Compound	Space group	Case	Method	Remark	Result	expt.
SrCaZrPbO6	R3, #146	-0.8% uniaxial strain along [1-100]	r²SCAN+rVV10	-	computed electronic band gap 3.0 eV	-
Zr4Se3S5	Cm	-	rVV10	-	CBM effective mass 0.58 m_e	-
BSF	Amm2, #38	-	PBEsol+D3(BJ)	-	E_form -1.4 eV per atom	-
Ba2CaSiO	C2/m, #12	-	DFT-PBEsol	-	transverse wave speed c_T in a polycrystalline solid 2.404 km s⁻¹; θ_D from the mean sound velocity 266.2 K	-
GaAl2BSb4	Amm2, #38	-	AK13	-	computed electronic band gap 0.2 eV	-
Ba2Ag5LaSe5S	Cm, #8	-0.5% biaxial strain in the (010) plane	DFT-r2SCAN	-	maximum distance from Ba to its first-shell neighbors 3.364 Å; out-of-plane strain ε_⊥ for the (010) orientation 0.402 %	-
indium orthophosphate (InPO4)	I-4, #82	on the lattice of GaPO4	WC	-	computed minimum vertical band gap 3.833 eV	-
CsK2Ag3C6	C2/m	-	DFT-r2SCAN	-	harmonic mean of the directional hole effective masses 1.000 m_e; maximum phonon frequency at Γ (simulation cell) 2011 cm^-1; enthalpy of mixing ΔH_mix from the P4/mmm end members CsAgC2 and KAgC2 15.34 meV/atom	-
MgCd2Se3	Cmc21, #36	-	DFT-HSE06	doubtful: it includes the strain energy of another functional's geometry	enthalpy of mixing ΔH_mix from the P63mc end members CdSe and MgSe 0.801 meV/atom	-
ordered In0.25Ga0.5Al0.25Sb	R3m, #160	-	HISS+SOC	-	computed minimum vertical band gap 0.517 eV; harmonic mean of the directional hole effective masses 0.102 m_e	-
CoSn2	Fm-3m	-1% biaxial strain in the (001) plane	SCAN+rVV10	-	volume 19 Å^3/atom	unstrained CoSn2 (I4/mcm): volume = 18.42 Å³/atom (diffraction)
CrSnO2	P63/mmc, #194	-	PET-OMat-S (machine-learned potential)	-	volume 14 Å^3/atom	-